crystal, space group, case, theory, remark, result, experiment
MoReS2Te2, "P-6m2, no. 187", -, vdW-DF-C09, -, electronic density of states near the Fermi level (within about 0.2 eV) 0.307 states/eV per atom, -
PtSiZn, "F-43m, no. 216", at the lattice parameters of PtCdSi, DFT-PBEsol, -, electronic density of states near the Fermi level (within about 0.2 eV) 0.449 states/eV per atom; Fermi-surface average of v_F 8.988 10⁵ m/s, -
FeSi, "Fm-3m, no. 225", -, AM05, not the ground state, electronic density of states near the Fermi level (within about 0.2 eV) 1.413 states/eV per atom; Fermi-surface average of v_F 2.469 10⁵ m/s; spin polarization near E_F -57.62 %; maximum local spin moment 1.132 Bohr magnetons, -
Na2BaNBr, P4/mmm, +1% biaxial strain in the (110) plane, PBE+D3(BJ), -, electronic density of states near the Fermi level (within about 0.2 eV) 0.305 states/eV per atom, -
delta-NW, -, uniaxially strained by +0.75% along [11-20], DFT-PBE, -, electronic density of states near the Fermi level (within about 0.2 eV) 0.518 states/eV per atom; Fermi-surface average of v_F 6.963 10⁵ m/s; strain energy 0.918 meV/atom; stress along the uniaxial loading direction (positive for tension) 3.730 GPa, -
B2 RhY, -, uniaxially strained by -1.5% along [001], DFT-PBEsol, -, electronic density of states near the Fermi level (within about 0.2 eV) 0.505 states/eV per atom; strain energy 0.150 meV/atom; stress along the uniaxial loading direction (positive for tension) -0.773 GPa, -
Si4TiV, "Amm2, no. 38", "+2.4% (010) biaxial strain, out-of-plane dimension fixed", DFT-PBE, -, electronic density of states near the Fermi level (within about 0.2 eV) 0.528 states/eV per atom, -
CoOPtSe, "R3m, no. 160", -, DFT-PBEsol, doubtful, electronic density of states near the Fermi level (within about 0.2 eV) 0.415 states/eV per atom, -
AgSb, "P63/mmc, no. 194", -, DFT-PBE, -, electronic density of states near the Fermi level (within about 0.2 eV) 0.427 states/eV per atom; Fermi-surface average of v_F 8.092 10⁵ m/s, -
AgAl3Co2, "Cm, no. 8", -, DFT-PBE, -, electronic density of states near the Fermi level (within about 0.2 eV) 0.544 states/eV per atom, -
PdSiW, "I4mm, no. 107", at the lattice parameters of WGeSi, DFT-PBE, -, electronic density of states near the Fermi level (within about 0.2 eV) 0.877 states/eV per atom; Fermi-surface average of v_F 4.163 10⁵ m/s, -
BaNbO6SrZr, "P4mm, no. 99", "(100) biaxial strain, ε = +1.2%", DFT (LDA), -, electronic density of states near the Fermi level (within about 0.2 eV) 0.229 states/eV per atom, -
Ba2CoMoO6, "Fm-3m, no. 225", -, MS2, -, electronic density of states near the Fermi level (within about 0.2 eV) 0.470 states/eV per atom; spin polarization near E_F -99.88 %; maximum local spin moment 2.677 Bohr magnetons, "ordered moment 2 μB (for Co, 4 K, neutron diffraction)"
WP, P-6m2, +1% uniaxial strain along [11-20], DFT-PBE, -, electronic density of states near the Fermi level (within about 0.2 eV) 0.412 states/eV per atom; Fermi-surface average of v_F 6.423 10⁵ m/s; strain energy 1.216 meV/atom; stress along the uniaxial loading direction (positive for tension) 2.710 GPa, -
WNI, -, "sheet, on the lattice of WNBr", DFT-PBEsol, -, electronic density of states near the Fermi level (within about 0.2 eV) 0.392 states/eV per atom, -
CrSe2, -, "isolated sheet, uniaxially strained in-plane by +2%, normal to a shortest lattice vector", DFT-r2SCAN, -, electronic density of states near the Fermi level (within about 0.2 eV) 0.600 states/eV per atom; spin polarization near E_F 72.99 %; maximum local spin moment 2.654 Bohr magnetons; strain energy 2.357 meV/atom; 2D uniaxial stress σ (positive in tension) 0.991 N/m, -
N2NbTi, "P-6m2, no. 187", -, DFT-r2SCAN, -, electronic density of states near the Fermi level (within about 0.2 eV) 0.161 states/eV per atom; Fermi-surface average of v_F 2.340 10⁵ m/s; spin polarization near E_F -51.96 %; maximum local spin moment 0.528 Bohr magnetons, -
Al2Mo, "P4/mmm, no. 123", "(001) biaxial strain, ε = +0.75%", DFT-r2SCAN, -, electronic density of states near the Fermi level (within about 0.2 eV) 0.458 states/eV per atom; Fermi-surface average of v_F 4.362 10⁵ m/s; strain energy 1.374 meV/atom; average in-plane stress (σ_xx + σ_yy)/2 (tensile > 0) 1.520 GPa, -
C2GeSi2Sn, "Imm2, no. 44", at 9 GPa, DFT-r2SCAN, -, electronic density of states near the Fermi level (within about 0.2 eV) 0.216 states/eV per atom, -
Ge2NiPt, "P21/m, no. 11", -, optB88-vdW, -, electronic density of states near the Fermi level (within about 0.2 eV) 0.380 states/eV per atom, -
SnMoS2Se2, P3m1, +0.8% biaxial strain in the (0001) plane, PBE+D3(BJ), -, electronic density of states near the Fermi level (within about 0.2 eV) 0.228 states/eV per atom; strain energy 1.272 meV/atom; average in-plane stress (σ_xx + σ_yy)/2 (tensile > 0) 1.251 GPa, -
Ba2HfNbO6, "P4/mmm, no. 123", sheared by +2.25% between the [001] and [110] axes, AM05, -, electronic density of states near the Fermi level (within about 0.2 eV) 0.213 states/eV per atom, -
MnNi2, "I4/mmm, no. 139", at the lattice parameters of VNi2, WC, -, electronic density of states near the Fermi level (within about 0.2 eV) 1.450 states/eV per atom; Fermi-surface average of v_F 2.204 10⁵ m/s; spin polarization near E_F 47.82 %; maximum local spin moment 2.726 Bohr magnetons, -
IrRhCo2, R-3m, -, DFT (LDA), -, electronic density of states near the Fermi level (within about 0.2 eV) 1.488 states/eV per atom; Fermi-surface average of v_F 3.415 10⁵ m/s; spin polarization near E_F -17.18 %; maximum local spin moment 1.712 Bohr magnetons, -
Nb, -, -, DFT (LDA), doubtful, electronic density of states near the Fermi level (within about 0.2 eV) 1.437 states/eV per atom, -
MoN2Nb, "P-3m1, no. 164", uniaxially strained by -3% along [0001], DFT-PBEsol, -, electronic density of states near the Fermi level (within about 0.2 eV) 0.378 states/eV per atom; strain energy 22.02 meV/atom; stress along the uniaxial loading direction (positive for tension) -22.80 GPa, -
Au5Sb, "R32, no. 155", "(0001) biaxial strain, ε = +0.8%", WC, doubtful, electronic density of states near the Fermi level (within about 0.2 eV) 0.260 states/eV per atom, -
Au3In, P-6m2, -, PBEsol+SOC, -, electronic density of states near the Fermi level (within about 0.2 eV) 0.264 states/eV per atom, -
Al4Cu3Ni, "Pmmm, no. 47", uniaxially strained by +3.6% along [100], TPSS, "doubtful: the k-mesh, or the interpolation on it, may be too coarse", electronic density of states near the Fermi level (within about 0.2 eV) 0.210 states/eV per atom, -
Ba2FeMnO6, "P4/mmm, no. 123", -, DFT-PBEsol, -, electronic density of states near the Fermi level (within about 0.2 eV) 0.322 states/eV per atom; spin polarization near E_F 49.99 %; maximum local spin moment 2.695 Bohr magnetons, -
Ga2Li2Se3Te, "P3m1, no. 156", -, DFT (LDA), -, electronic density of states near the Fermi level (within about 0.2 eV) 0.368 states/eV per atom, -
TaW, "Cmmm, no. 65", uniaxially strained by +2% along [010], PW91, -, electronic density of states near the Fermi level (within about 0.2 eV) 0.735 states/eV per atom; Fermi-surface average of v_F 6.525 10⁵ m/s, -